| Crystal | Space group | Case | Functional | Result | measured |
|---|---|---|---|---|---|
| Zr3Sc | Pm-3m | - | DFT (PBE) | theoretical density 5.685 g/cm^3; avg. NN distance rNN 3.205 Å; a-axis length 4.532 Å; ⟨d⟩ from the Sc site to its 12 NNs 3.205 Å | - |
| Pt | - | - | DFT (PBEsol) | theoretical density 21.57 g/cm^3; avg. NN distance rNN 2.769 Å; a-axis length 3.917 Å; ⟨d⟩ from the Pt site to its 12 NNs 2.769 Å | density 21.45 g/cm³ (native platinum), a = 3.92 Å (fcc) |
| CoAs2 | Pnnm | - | DFT (PBEsol) | theoretical density 7.657 g/cm^3; avg. NN distance rNN 2.322 Å; a-axis length 5.064 Å; unit cell dimension b 5.830 Å; c 3.067 Å; ⟨d⟩ from the Co site to its 6 NNs 2.335 Å | density 7.2 g/cm³ (orthorhombic) |
| antifluorite Li2Se | - | - | DFT (PBE) | theoretical density 2.855 g/cm^3; avg. NN distance rNN 2.598 Å; a-axis length 6.000 Å; ⟨d⟩ from the Se site to its 8 NNs 2.598 Å | density 2.83 g/cm³ (fluorite, X-ray), a = 6.005 Å (antifluorite) |
| WSe3 | P4/nmm | - | DFT (PBEsol) | theoretical density 5.218 g/cm^3; avg. NN distance rNN 2.341 Å; a-axis length 6.644 Å; c 6.067 Å; mean first-shell distance at the Se site 2.393 Å | - |
| InAl5P6 | P3m1 | - | DFT (PBEsol) | theoretical density 2.839 g/cm^3; avg. NN distance rNN 2.377 Å; a-axis length 3.915 Å; c 19.19 Å; ⟨d⟩ from the P site to its 4 NNs 2.399 Å | - |
| Ta2ReMoS8 | Pmm2 | - | r2SCAN+D3(BJ) | theoretical density 6.747 g/cm^3; avg. NN distance rNN 2.420 Å; a-axis length 3.273 Å; unit cell dimension b 12.05 Å; c 5.621 Å; ⟨d⟩ from the Re site to its 6 NNs 2.392 Å | - |
| SrSc2ZrO6 | R32 | - | DFT (PBEsol) | theoretical density 4.831 g/cm^3; avg. NN distance rNN 2.043 Å; a-axis length 5.626 Å; c 13.72 Å; ⟨d⟩ from the Sr site to its 3 NNs 2.377 Å | - |
| CaCu5-type SrPt5 | - | - | DFT (PBEsol) | theoretical density 16.04 g/cm^3; avg. NN distance rNN 2.750 Å; a-axis length 5.407 Å; c 4.348 Å; ⟨d⟩ from the Sr site to its 18 NNs 3.353 Å | density 16.14 g/cm³ (Cu5Ca type), a = 5.397, c = 4.364 Å (Cu5Ca type, X-ray diffraction) |
| ordered GaTe0.75Se0.25 | P-3m1 | ordered, space group P-3m1, 17% unlike pairs | r2SCAN+D3(BJ) | theoretical density 5.306 g/cm^3; avg. NN distance rNN 2.521 Å; a-axis length 3.998 Å; c 33.49 Å | - |
| Ca2ZrSnO6 | P4/mmm | - | DFT (LDA) | theoretical density 4.903 g/cm^3; avg. NN distance rNN 2.173 Å; a-axis length 5.684 Å; c 4.048 Å; ⟨d⟩ from the Ca site to its 12 NNs 2.849 Å | - |
| SiPdGe | P4/nmm | - | DFT (PBEsol) | theoretical density 7.136 g/cm^3; avg. NN distance rNN 2.525 Å; a-axis length 3.398 Å; c 8.346 Å; ⟨d⟩ from the Si site to its 12 NNs 2.907 Å | - |
| ordered Ga0.75Al0.25N | P-43m | -0.8% (001) biaxial strain | DFT (PBEsol) | theoretical density 5.487 g/cm^3; avg. NN distance rNN 1.910 Å; smallest first-neighbour distance of nitrogen 1.891 Å; longest N–neighbour distance in the first coordination sphere 1.943 Å; perpendicular strain ε⊥ along the (001) normal 0.865 % | - |
| AlSb | - | +1.5% (110) biaxial strain | DFT (PBE) | theoretical density 4.011 g/cm^3; avg. NN distance rNN 2.705 Å; smallest first-neighbour distance of aluminum 2.705 Å; longest Al–neighbour distance in the first coordination sphere 2.724 Å; perpendicular strain ε⊥ along the (110) normal -0.838 % | unstrained AlSb (cubic, F-43m): density 4.26 g/cm³ (298 K) |
| HfNbNi2 | P4/mmm | - | DFT (PBEsol) | theoretical density 10.92 g/cm^3; a-axis length 3.078 Å | - |
| BaCaSn2O6 | P4/mmm | - | DFT (PBE) | theoretical density 6.058 g/cm^3; avg. NN distance rNN 2.217 Å; a-axis length 4.123 Å; c 8.238 Å; ⟨d⟩ from the Ba site to its 12 NNs 2.960 Å | - |
| TaTiMo2 | P2/m | - | DFT (PBE) | theoretical density 10.61 g/cm^3; avg. NN distance rNN 2.725 Å; a-axis length 2.832 Å; unit cell dimension b 4.411 Å; c 5.338 Å; lattice parameter β (conventional cell) 98.97 ° | - |
| GaAlP2 | Pmn21 | - | DFT (PBE) | theoretical density 3.158 g/cm^3; avg. NN distance rNN 2.381 Å; a-axis length 3.895 Å; unit cell dimension b 7.789 Å; c 5.499 Å; ⟨d⟩ from the P site to its 4 NNs 2.384 Å | - |
| HfSiN2O | Cm | - | DFT (PBEsol) | theoretical density 5.867 g/cm^3; avg. NN distance rNN 1.778 Å; a-axis length 5.484 Å; unit cell dimension b 9.834 Å; c 5.335 Å; lattice parameter β (conventional cell) 99.57 ° | - |
| WSn2 | P6222 | - | DFT (PBE) | theoretical density 11.69 g/cm^3; avg. NN distance rNN 2.924 Å; a-axis length 5.248 Å; c 7.524 Å; ⟨d⟩ from the Sn site to its 10 NNs 2.991 Å | - |
| ordered Sn0.125Si0.375Ge0.5 | P-43m | -2% (001) biaxial strain | DFT (PBEsol) | theoretical density 4.594 g/cm^3; avg. NN distance rNN 2.421 Å; smallest first-neighbour distance of germanium 2.401 Å; longest Ge–neighbour distance in the first coordination sphere 2.554 Å; perpendicular strain ε⊥ along the (001) normal 1.613 % | - |
| CsCl-type MgRh | - | - | DFT (r2SCAN) | theoretical density 7.172 g/cm^3; avg. NN distance rNN 2.675 Å; a-axis length 3.088 Å; ⟨d⟩ from the Rh site to its 8 NNs 2.675 Å | a = 3.099 Å (CsCl type, 298 K) |
| rock-salt TaC | - | +0.75% (110) biaxial strain | DFT (PBEsol) | theoretical density 14.50 g/cm^3; avg. NN distance rNN 2.223 Å; smallest first-neighbour distance of tantalum 2.223 Å; longest Ta–neighbour distance in the first coordination sphere 2.237 Å; perpendicular strain ε⊥ along the (110) normal -0.524 % | unstrained TaC (NaCl type, Fm-3m): density 14.53 g/cm³ (theoretical density) |
| AgAl5Se8 | F-43m | -1.5% biaxial strain in the (001) plane | DFT (PBE) | theoretical density 4.647 g/cm^3; avg. NN distance rNN 2.500 Å; smallest first-neighbour distance of selenium 2.496 Å; longest Se–neighbour distance in the first coordination sphere 2.776 Å; perpendicular strain ε⊥ along the (001) normal 2.423 % | - |